Calculated properties

## Cr5Ir (No. 123), (110) surface plane, 6.0 Å film
SOGGA results
remark: doubtful: it includes the strain energy of another functional's geometry
surface energy per unit area: 3.53 J m-2

## AgCu3Al2 (No. 156)
DFT-PBEsol results
average DOS within approximately ±0.4 eV of the Fermi level: 0.299 states/eV per atom

## Nb3Ru5Co2Ag2 (No. 6), neutral Ag antisite on the Ru site (AgRu) (next to 2 Co, 4 Nb and 6 Ru), 24-atom cell, from the pure elements
DFT-PBEsol results
E_f: 1.18 eV

## TaMo3CN (No. 44), (100) surface plane, 4.3 Å film
DFT-r2SCAN results
mean NN distance: 2.113 Å
slab thickness between the outermost nuclei: 2.894 Å
shortest nearest-neighbor distance: 2.072 Å

## Al2B5N5As2 (No. 160)
mBEEF results
remark: doubtful: it includes the strain energy of another functional's geometry
heat of formation: -0.48 eV per atom

## NbMoC2 (No. 189)
r2SCAN+rVV10 results
cell volume per atom: 10.9 Å3/atom

## Hf2PdSi2 (Immm), (100) surface, 7.6 Å film
SevenNet-l3i5 (machine-learned potential) results
surface energy per unit area: 1.91 J m-2

## Mg2YGa4 (C2/c), (001) surface, 5.7 Å film
DFT-PBEsol results
work function Φ: 3.85 eV

## Ca3FeN3 (No. 63)
PBEsol+DMFT results
largest paramagnetic-state d-shell local moment at long times: 2.717 μ_B
instantaneous d-shell moment (maximum over sites): 2.963 μ_B

## Co6Fe3AlIn2 (No. 71)
DFT-PBEsol results
average DOS within approximately ±0.4 eV of the Fermi level: 0.542 states/eV per atom
near-EF spin polarization: -18.33 %
GH: 80.34 GPa
Hill Young's modulus EH: 211.6 GPa
maximum zone-centre vibrational frequency of the computational cell: 364.3 cm-1
largest single-site spin moment (m_max): 2.832 μ_B

## ordered Rb0.2K0.8F (No. 12), (100) surface plane, 11.0 Å film
DFT-PBEsol results
E_vac − E_CBM: 1.30 eV

## Ti2PdSi2 (No. 127)
MS-B86bl results
remark: doubtful: it includes the strain energy of another functional's geometry
heat of formation: -0.80 eV per atom

## ordered In0.8Ga0.2P0.2As0.8 (No. 8)
SG4 results
remark: doubtful: the k-points may have missed a band edge, or a crossing of bands
theoretical highest occupied to lowest unoccupied eigenvalue gap: 0.034 eV

## cubic BaFeO3 (Pm-3m)
DFT-r2SCAN results
lattice parameter along the a axis: 3.939 Å
volumetric mass density: 6.550 g/cc
mean NN distance: 2.133 Å
mean separation ⟨d⟩ between barium and its 12 closest neighbors: 2.786 Å
expt.: a = 3.97 Å (cubic perovskite, powder); BaFeO3 (perovskite type): density = 6.303 g/cm³ (X-ray cell volume)

## MgCu2P2O8 (No. 1), neutral Cu vacancy (VCu) (site 2 of 2), 26-atom cell
DFT-r2SCAN results
net μ_spin per cell: 1 μ_B
largest single-site spin moment (m_max): 0.831 μ_B

## HgSnS (No. 156), (11-20) surface plane, 9.9 Å film
DFT-PBEsol results
remark: doubtful: the reference from which the result counts may be unsound
surface energy per unit area: 0.20 J m-2